AuCuIn [F-43m], on the lattice of AuAgIn by GGA-PBEsol => N(E) within ~0.2 eV of EF 0.428 states/eV per atom, ⟨vF⟩ 10.18 10⁵ m/s, second-order elastic constant C11 54.74 GPa, second-order elastic constant C12 56.49 GPa, second-order elastic constant C44 2.84 GPa, orientationally averaged unscreened plasma frequency 7.653 eV
L12 Pt3Sn [Pm-3m] by LDA => N(E) within ~0.2 eV of EF 0.297 states/eV per atom, ⟨vF⟩ 3.096 10⁵ m/s
molybdenum phosphide (MoP) [P-6m2, No. 187], uniaxial [0001] strain of +0.8% by PW91 => N(E) within ~0.2 eV of EF 0.402 states/eV per atom, ⟨vF⟩ 6.049 10⁵ m/s, ΔE vs. the undeformed cell 1.112 meV per atom, stress along the uniaxial loading direction (positive for tension) 3.038 GPa
dicalcium nitride (Ca2N) [R-3m, No. 166], under 1 GPa by WC => N(E) within ~0.2 eV of EF 0.304 states/eV per atom, ⟨vF⟩ 4.515 10⁵ m/s
rock salt yttrium monosulfide, under 1 GPa by GGA-PBEsol => N(E) within ~0.2 eV of EF 0.432 states/eV per atom, ⟨vF⟩ 9.112 10⁵ m/s, G_Hill 50.97 GPa, E_VRH 132.2 GPa, second-order elastic constant C11 274.7 GPa, second-order elastic constant C12 25.36 GPa [experiment: YS (Fm-3m) at ambient pressure: Young's modulus 125.5 GPa (single crystal, isotropic average of ultrasonic single-crystal elastic constants), C11 250 GPa, C12 20 GPa; YS (NaCl type, Fm-3m) at ambient pressure: shear modulus 48.88 GPa (polycrystal)]
In2PN [R3m, No. 160] by GGA-PBE => N(E) within ~0.2 eV of EF 0.123 states/eV per atom
3C-silver, (001) plane strained biaxially by -3% by r²SCAN => N(E) within ~0.2 eV of EF 0.255 states/eV per atom, ⟨vF⟩ 14.77 10⁵ m/s, orientationally averaged unscreened plasma frequency 9.428 eV, ωp (basal plane) 9.418 eV, intraband plasma frequency ωp (E ∥ c) 9.448 eV, direction-averaged ρλ 8.380 10⁻¹⁶ Ω m² [experiment: unstrained Ag (Fm-3m): plasma energy 9.1 eV (Drude, interband term separate), plasma energy 9.17 eV (Drude fit to measured dielectric function), plasma energy 9.01 eV (from infrared optical properties)]
hexagonal nickel antimonide, under 5 GPa by LDA => N(E) within ~0.2 eV of EF 0.477 states/eV per atom
YAl2Si2 [P-3m1, No. 164] by r²SCAN => N(E) within ~0.2 eV of EF 0.303 states/eV per atom
cubic tantalum carbide, (001) plane strained biaxially by +1.6% by LDA => N(E) within ~0.2 eV of EF 0.321 states/eV per atom, ⟨vF⟩ 9.394 10⁵ m/s, orientationally averaged unscreened plasma frequency 8.171 eV, ωp (basal plane) 8.142 eV, intraband plasma frequency ωp (E ∥ c) 8.228 eV, direction-averaged ρλ 7.002 10⁻¹⁶ Ω m² [experiment: unstrained TaC (Fm-3m): plasma energy 7.9 eV (fit to optical phase data)]
L12 PtCu3, (111) plane strained biaxially by +1.5% by GGA-PBEsol => N(E) within ~0.2 eV of EF 0.461 states/eV per atom, ⟨vF⟩ 5.296 10⁵ m/s, orientationally averaged unscreened plasma frequency 6.556 eV, ωp (basal plane) 6.372 eV, intraband plasma frequency ωp (E ∥ c) 6.909 eV, direction-averaged ρλ 9.082 10⁻¹⁶ Ω m²
Cr3Si-type Nb3Sb, uniaxial [001] strain of -3.6% by GGA-PBE (remark: doubtful) => N(E) within ~0.2 eV of EF 0.474 states/eV per atom
Nb [Im-3m], at 10 GPa by GGA-PBE => N(E) within ~0.2 eV of EF 1.392 states/eV per atom, ⟨vF⟩ 6.027 10⁵ m/s, orientationally averaged unscreened plasma frequency 9.886 eV, direction-averaged ρλ 3.677 10⁻¹⁶ Ω m² [experiment: Nb (Im-3m) at ambient pressure: plasma energy 7.91 eV (from infrared Drude fit, optical), product of resistivity and mean free path 3.72 10⁻¹⁶ Ω m² (the material constant of Mayadas et al.)]
hcp lanthanum, under 8 GPa by GGA-PBEsol (remark: doubtful) => N(E) within ~0.2 eV of EF 1.397 states/eV per atom
YC6 [Pm-3m, No. 221] by GGA-PBEsol => N(E) within ~0.2 eV of EF 0.214 states/eV per atom
SrZn2Sb2 [P-3m1], +4.5% biaxial strain in the (0001) plane, other dimensions held by GGA-PBEsol (remark: doubtful) => N(E) within ~0.2 eV of EF 0.073 states/eV per atom